{"formula": "SnGeHfO6", "sg": "P312", "xc": "SOGGA11", "G_VRH [GPa]": 97.10, "isotropic Young's modulus in the Voigt–Reuss–Hill (VRH) scheme [GPa]": 247.1, "elastic stiffness c11 [GPa]": 343.1, "elastic stiffness c12 [GPa]": 145.5, "elastic stiffness c13 [GPa]": 112.4}
{"formula": "Ag₂CdSiSeTe₃", "sg": "Cm", "case": "-2.4% (100) biaxial strain", "xc": "DFT-HSE06", "cell parameter a [Å]": 8.758, "lattice parameter b [Å]": 8.607, "c-axis lattice parameter [Å]": 7.424, "volumetric mass density [g/cm3]": 5.785, "average nearest-neighbor distance [Å]": 2.518, "minimum first-shell distance around Si [Å]": 2.284}
{"formula": "Mg₂HfO₄", "sg": "Pbam", "xc": "DFT-r2SCAN", "calculated minimum vertical band gap [eV]": 4.861}
{"formula": "MgCd₃SeTe₃", "sg": "Cm", "xc": "AM05", "volume per atom [Å³/atom]": 33}
{"formula": "TaNb₂P₃", "sg": "I4₁md", "xc": "MACE-MPA-0 (machine-learned potential)", "volume per atom [Å³/atom]": 16}
{"formula": "NbNiCuAl", "sg": "P6₃mc", "xc": "PET-OMat-S (machine-learned potential)", "incompressibility [GPa]": 158}
{"formula": "Ba3SSe2", "sg": "P-3m1", "case": "on the lattice of Pb3SSe2", "xc": "DFT-HSE06", "calculated minimum vertical band gap [eV]": 2.442}
{"formula": "In3GaP4", "sg": "P-43m", "experiment": "In0.75Ga0.25P (P63mc): band gap 1.6 eV (nanostructure, 10 K, photoluminescence assigned to band-to-band emission)", "xc": "DFT (LDA)", "calculated energy gap [eV]": 0.9}
{"formula": "KNa2AuSe2", "sg": "Pnnm", "xc": "DFT-HSE06", "calculated minimum vertical band gap [eV]": 3.501, "G_VRH [GPa]": 9.81, "isotropic Young's modulus in the Voigt–Reuss–Hill (VRH) scheme [GPa]": 25.37, "Poisson's ratio (Voigt–Reuss–Hill average)": 0.293, "polycrystalline longitudinal sound velocity [km s⁻¹]": 2.757, "v_t (polycrystal) [km s⁻¹]": 1.490}
{"formula": "Mg₃ZnO₂S₂", "sg": "Pmm2", "xc": "DFT-PBEsol", "electron band mass [m₀]": 0.29}
{"formula": "Ca₂BiBr", "sg": "R3̄m", "xc": "PET-MAD-S 1.6 (machine-learned potential)", "wavenumber of the lowest-lying optical phonon at the Brillouin zone centre (negative if imaginary) [cm^-1]": 51.04}
{"formula": "SrCaNi2C2", "sg": "Fmmm", "xc": "revTPSS", "remark": "doubtful: it includes the strain energy of another functional's geometry", "formation enthalpy [eV per atom]": 0.1}
{"formula": "Sn₃S₂Se₂Te₂", "sg": "P3m1", "xc": "DFT (LDA)", "volume per atom [Å³/atom]": 25}
{"formula": "CaTi2Ir2", "sg": "I4/mmm", "case": "at 2.5 GPa", "xc": "r²SCAN+SOC", "volume per atom [Å³/atom]": 19}
{"formula": "RbKIn₂PbSn", "sg": "Imm2", "xc": "DFT-HSE06", "calculated energy gap [eV]": 0.0}
{"formula": "lead sesquioxide (Pb₂O₃)", "sg": "P2₁/c", "case": "under an applied pressure of 12 GPa", "xc": "DFT-r2SCAN", "calculated minimum vertical band gap [eV]": 1.504}
{"formula": "cubic sodium antimonide", "case": "-0.5% [001] uniaxial strain", "experiment": "unstrained Na3Sb (P63/mmc): volume 29.48 Å³/atom (diffraction)", "xc": "revM06", "volume per atom [Å³/atom]": 25}
{"formula": "GaAl₄N₅", "sg": "Imm2", "xc": "PET-MAD-S 1.6 (machine-learned potential)", "volume per atom [Å³/atom]": 11}
{"formula": "Mg4SnGe3N8", "sg": "P1", "xc": "DFT-PBEsol", "polycrystalline longitudinal sound velocity [km s⁻¹]": 7.354, "v_t (polycrystal) [km s⁻¹]": 4.086, "Θ_D (elastic) [K]": 586.8}
{"formula": "SrCu2SiS4", "sg": "I-42m", "experiment": "SrCu2SiS4 (phase not stated): density 3.825 g/cm³ (X-ray density, trigonal)", "xc": "DFT-r2SCAN", "volumetric mass density [g/cm3]": 3.902, "average nearest-neighbor distance [Å]": 2.294, "cell parameter a [Å]": 6.208, "c-axis lattice parameter [Å]": 8.194, "average Sr-site bond length (4 nearest neighbors) [Å]": 2.954}
{"formula": "Mg₄Pt₂GaGe", "sg": "P6̄m2", "xc": "BLYP", "remark": "doubtful: it includes the strain energy of another functional's geometry", "formation enthalpy [eV per atom]": -0.6}
{"formula": "Ga₂SiSe", "sg": "I4̄2d", "case": "+0.5% (100) biaxial strain", "xc": "PBEsol+D3", "volume per atom [Å³/atom]": 23}
{"formula": "NbVAu₂Al₂", "sg": "C2/m", "xc": "MACE-MPA-0 (machine-learned potential)", "volume per atom [Å³/atom]": 16}
{"formula": "InSbSe₃", "sg": "Cmc2₁", "case": "+3% [100] uniaxial strain", "xc": "MACE-MPA-0+D3(BJ) (machine-learned potential)", "remark": "without LO-TO splitting", "highest optical phonon frequency at Γ [cm^-1]": 205}
{"formula": "SrMg₂PtCd", "sg": "I4mm", "xc": "OFR2", "calculated energy gap [eV]": 0.0}
{"formula": "GaNbF6", "sg": "Fm-3m", "xc": "AM05", "formation enthalpy [eV per atom]": -2.8}
{"formula": "Hg₅Se₂Te₃", "sg": "I4̄m2", "xc": "PET-OMAD-S (machine-learned potential)", "wavenumber of the lowest-lying optical phonon at the Brillouin zone centre (negative if imaginary) [cm^-1]": 12.41}
{"formula": "Sr₄GeSn", "sg": "R3̄m", "xc": "DFT-PBEsol", "incompressibility [GPa]": 28}
{"formula": "MgZnSi₂P₄", "sg": "I4̄", "xc": "DFT-PBEsol", "polycrystalline longitudinal sound velocity [km s⁻¹]": 7.020, "v_t (polycrystal) [km s⁻¹]": 3.837, "Θ_D (elastic) [K]": 471.3}
{"formula": "SnGe₅N₈", "sg": "F4̄3m", "case": "+1.6% (001) biaxial strain, out-of-plane dimension fixed", "xc": "DFT (LDA)", "ΔE vs. the undeformed cell [meV/atom]": 7.929, "mean in-plane normal stress in the tension-positive convention [GPa]": 7.547}
{"formula": "pyrite-type tin dioxide", "sg": "Pa3̄", "case": "+1% [111] uniaxial strain", "xc": "N12", "ΔE vs. the undeformed cell [meV/atom]": 0.902, "uniaxial stress (tension positive) [GPa]": 2.967}
{"formula": "BaTaO3", "sg": "Pm-3m", "xc": "DFT-PBEsol", "volume per atom [Å³/atom]": 13}